DFT results

rhombohedral Cd₂SSe in No. 166 by GGA-PBEsol -> density of states within about 0.2 eV of the Fermi level 0.236 states/eV per atom, mean Fermi velocity 3.265 10⁵ m/s
TaSiC2 in P3m1, P3m1 order with 38% unlike pairs by r²SCAN (remark: doubtful: the average over energy may be far from the value at the Fermi level itself, and can even change the other way) -> density of states within about 0.4 eV of the Fermi level 0.284 states/eV per atom
H2HgSnO4 in Pmc21 by r²SCAN -> density 7.214 g/cm³, mean distance to the nearest neighbour 1.439 Å, lattice constant a 3.272 Å, lattice constant b 4.915 Å, lattice constant c 11.03 Å, mean distance from the Sn site to its 6 nearest neighbours 2.095 Å
B3 aluminum phosphide, on the lattice of GaP by PW91 -> hole mass (harmonic mean over directions) 0.338 m_e
monoclinic Ga₂NAs in No. 8, +1% biaxial strain in the (001) plane, other dimensions held by vdW-DF-cx -> density of states within about 0.4 eV of the Fermi level 0.084 states/eV per atom, energy relative to the unstrained cell 2.213 meV/atom, mean in-plane stress, positive in tension 2.040 GPa
orthorhombic Cd₂HgTe₃ in No. 44 by Stillinger-Weber (force field) -> shear modulus (Hill average) 17.97 GPa, Young's modulus (Hill average) 47.24 GPa, Poisson's ratio (Hill average) 0.315, longitudinal speed of sound in a polycrystal 3.173 km/s, transverse speed of sound in a polycrystal 1.650 km/s, elastic Debye temperature 169.9 K
monoclinic CdSnO₂ in No. 11, at 6 GPa by PET-MAD-S 1.6+D3(BJ) (machine-learned potential) -> volume 15.2 Å³/atom
TiTaCAl in R3m, +1.5% uniaxial strain along [11-20] by GGA-PBE -> volume 14.4 Å³/atom
beta-tin monosulfide by rev-vdW-DF2 -> volume 24.1 Å³/atom [experiment: SnS (Pnma): volume = 24.19 Å³/atom (diffraction)]
trigonal HgZnS₂ in No. 156, -1.6% uniaxial strain along [0001] by PW91 -> volume 23.0 Å³/atom
trigonal In₄TeSe₂S in No. 156 by MACE-MPA-0+D3(BJ) (machine-learned potential) -> formation energy -0.45 eV/atom
cubic potassium tantalate by r²SCAN -> electron effective mass 0.42 m_e [experiment: electron mass = 0.69 m_e (perovskite)]
monoclinic CrPdOSe in No. 6 by r²SCAN -> magnetic moment 0.00 μB/atom
cubic barium titanate by GGA-PBE -> calculated band gap 1.73 eV [experiment: band gap = 3.41 eV (thermal gap from high-temperature equilibrium conductivity (above 600 C), conductivity minimum vs PO2)]
rhombohedral InGaSe₂ in No. 160 by PBE+D3(BJ) -> bulk modulus 29 GPa
tetragonal Al₂PAs in No. 115, -1.2% biaxial strain in the (001) plane by GFN1-xTB (tight binding) -> volume 21.2 Å³/atom
hexagonal MoSeTe in No. 187, -2.4% biaxial strain in the (0001) plane by GLLB-SC -> calculated smallest direct gap 0.975 eV
Au3VSe3S in R3m by GGA-PBE -> bulk modulus 32 GPa
HfPtS₂Se₂, two-dimensional (2D) nanosheet, +1.6% biaxial strain in its plane by r²SCAN -> mean distance to the nearest neighbour 2.484 Å, height between the outermost atoms 3.097 Å, shortest distance from Pt to its first shell of neighbours 2.430 Å, longest distance from Pt to its first shell of neighbours 2.540 Å
hexagonal chromium antimonide (CrSb) in No. 194, started as wurtzite by GGA-PBE -> volume 25.7 Å³/atom
cubic RbMgLaMoO₆ in No. 216 by vdW-DF-cx -> calculated smallest direct gap 1.976 eV
rhombohedral lead bromide (PbBr₂) in No. 166, started as R-3m (form 1) by rVV10 -> calculated smallest direct gap 2.267 eV [experiment: PbBr2 (Pnma): band gap = 4.1 eV (8 K, two-photon excitation spectroscopy)]
tetragonal MgAlCH in No. 123, +1.5% uniaxial strain along [110] by SevenNet-0 (machine-learned potential) -> lowest optical phonon at the zone centre (negative if imaginary) 175.8 cm⁻¹
hexagonal WMoSe₄ in No. 187 by optB88-vdW -> formation energy -0.62 eV/atom
triclinic Se₅S in No. 1, +2% uniaxial strain along [001] by HSE06@PBE -> calculated smallest direct gap 1.979 eV
trigonal Sc₃C₂Br in No. 164 by SevenNet-0 (machine-learned potential) -> bulk modulus 99 GPa
trigonal Y₂InN₃ in No. 164 by GGA-PBEsol -> density 6.769 g/cm³, mean distance to the nearest neighbour 2.384 Å, lattice constant a 3.417 Å, lattice constant c 8.117 Å, mean distance from the Y site to its 6 nearest neighbours 2.401 Å
orthorhombic GeSi₃ in No. 31 by GGA-PBE -> lowest optical phonon at the zone centre (negative if imaginary) 77.51 cm⁻¹
orthorhombic Au₃Pd in No. 59 by LAK -> calculated band gap 0.00 eV
half-Heusler yttrium platinum bismuthide, -4.5% biaxial strain in the (111) plane, other dimensions held by PET-OMat-S (machine-learned potential) (remark: without LO-TO splitting) -> highest zone-center phonon 186 cm-1
trigonal MgZnO₂ in No. 156, -1.6% uniaxial strain along [0001] by DFT-LDA -> calculated band gap 1.96 eV [experiment: MgZnO2 (alloy, P63mc): band gap = 4.5 eV (film)]
titanium dioxide (anatase), -0.5% uniaxial strain along [110] by GGA-PBE -> mean transverse strain 0.212 %